First-principles data

compound	symmetry	case	observed	functional	result
sodium lanthanum zirconium oxide (NaLaZr₂O₆)	Pmma	(010) plane strained biaxially by +3.6%, remaining dimensions unchanged	-	r2SCAN meta-GGA	mean electron effective mass 0.80 m_e
BaPbSn2O6	Imm2	-	-	TASK	hole mass (harmonic mean over directions) 2.549 m_e
Ti-Cu-Al compound TiCu₂Al	P4/mmm	-	TiCu2Al (Fm-3m): volume = 13.66 Å³/atom (diffraction)	DFT-LDA	volume 13.1 Å³/atom
yttrium erbium nickel antimonide (Y₃ErNi₄Sb₄)	P-43m	-	-	SCAN	net magnetic moment 0.25 μB/atom
InGaNAs	R3m	-	-	PET-MAD-S 1.6 (machine-learned potential)	lowest optical phonon at the zone centre (negative if imaginary) 76.28 cm⁻¹
yttrium scandium aluminum oxide (Y₂ScAlO₆)	P-6m2	+0.5% biaxial strain parallel to (0001)	-	HSEsol	theoretical smallest direct gap 4.840 eV
ordered InP₀.₅Sb₀.₅	P-4m2	-	-	SevenNet-l3i5 (machine-learned potential)	formation energy -0.16 eV/atom
Hf₃SSe₃Te₂	-	two-dimensional crystal	-	DFT-LDA	ionization energy 5.12 eV